Simulation summary

Within GGA-PBE, Pb2SeTe [Pm] (-1.5% biaxial strain in the (010) plane) is found to have a calculated VBM–CBM gap of 0.4 eV. As measured, unstrained PbSe0.5Te0.5 (alloy, Fm-3m) has a band gap of 0.3 eV (300 K, optical gap).

Within GGA-PBE, rhombohedral In2CTe [R3m] (+1.5% strain applied along the [0001] axis) is found to have a unit cell dimension a of 3.992 Å, a length of lattice vector c of 22.38 Å, a crystallographic density Dx of 5.955 g/cm³, an average nearest-neighbor distance of 2.393 Å, a shortest center-to-vertex distance in the Te coordination polyhedron of 2.827 Å and a maximum first-shell Te–neighbour separation r_max of 3.267 Å.

hexagonal silver iodide (AgI) [P63mc] (initial symmetry P63mc) was studied in WC, where its calculated VBM–CBM gap equals 1.3 eV. When AgI (cubic) is measured, the band gap is 2.8 eV.

monoclinic Ta2ZrN3 [C2/m] was studied in MACE-MPA-0 (machine-learned potential), where its minimum optical phonon frequency ω_min at the Γ point (imaginary modes negative) equals -76.33 cm-1.

Within MACE-MPA-0 (machine-learned potential), Na2ZrWCl6 [P-3m1] (remark: doubtful: it relaxed to a cell whose proportions differ from the given one's by over 8%) is found to have a ΔHf of -1.2 eV/atom.

Within PET-OMat-S+D3(BJ) (machine-learned potential), t-barium tetrafluorostannate (uniaxial [110] strain of +3%, laterally clamped) is found to have a strain energy of 2.887 meV per atom and a longitudinal stress in uniaxial tension (+) or compression (−) of 1.712 GPa.

ZrCd2 [I4/mmm] (+1.5% biaxial strain in the (001) plane) was studied in GGA-PBEsol, where its minimum optical phonon frequency ω_min at the Γ point (imaginary modes negative) equals 98.38 cm-1.

monoclinic ordered Ta0.5Nb0.5W [P2/m] was studied in GGA-PBEsol, where its N(E) within ~0.4 eV of EF equals 0.692 states/eV per atom.